Computed values

| compound | space group | system | method | theoretical E_gap [eV] | expt. |
|---|---|---|---|---|---|
| CdZn2HgSe3Te | Cm | - | GW (G0W0 from r2SCAN) | 0.9 | - |
| Li6NO5I | F-43m, cubic | - | DD-r2SCANH | 7.5 | - |
| ordered Si1.5Ge0.5C | Cm, monoclinic | - | HSE06 | 0.0 | - |
| Ba4PtP | P2/m | +1% biaxial strain in the (010) plane, other dimensions held | r2SCAN | 0.0 | - |
| W3ZrB4 | Pmm2, orthorhombic | - | PBEsol | 0.0 | - |
| Pt2Al3 | I4/mmm | on the lattice of Ru2Al3 | PBEsol+SOC | 0.0 | - |
| Cd2Fe3Si | R-3m | +2.4% biaxial strain in the (0001) plane | mBEEF | 0.0 | - |
| Ir4PdAuZn6 | I4/mmm | +2% uniaxial strain along [001] | HSE06 | 0.0 | - |
| InCa2SbO6 | C2/m, monoclinic | -0.8% biaxial strain in the (100) plane | RS-DDH | 4.7 | unstrained InCa2SbO6 (P21/c): band gap 4.5 eV (powder, diffuse reflectance) |
| Cu4Zn2Sn2Se7S | P1 | at 4.5 GPa | HSEsol | 0.8 | - |
| CaHOF | R3m, rhombohedral | +1.6% biaxial strain in the (0001) plane | HSE06 | 6.5 | - |
| RuCu | P4/mmm | on the lattice of RuIr | rSCAN | 0.0 | - |
| CdN2F2 | C2/m, monoclinic | - | HSE06+D3(BJ) | 6.3 | - |
| Cs2NaFeCl6 double perovskite | Fm-3m | - | revTPSS | 1.0 | band gap 2.07 eV |
| IrSr2H5 | I4mm, tetragonal | +1.2% uniaxial strain along [001] | PBEsol+D3(BJ) | 0.6 | - |
| stannite copper cadmium tin selenide | - | +1.5% uniaxial strain along [001] | HSEsol | 0.7 | unstrained Cu2CdSnSe4 (I-42m): band gap 0.89 eV |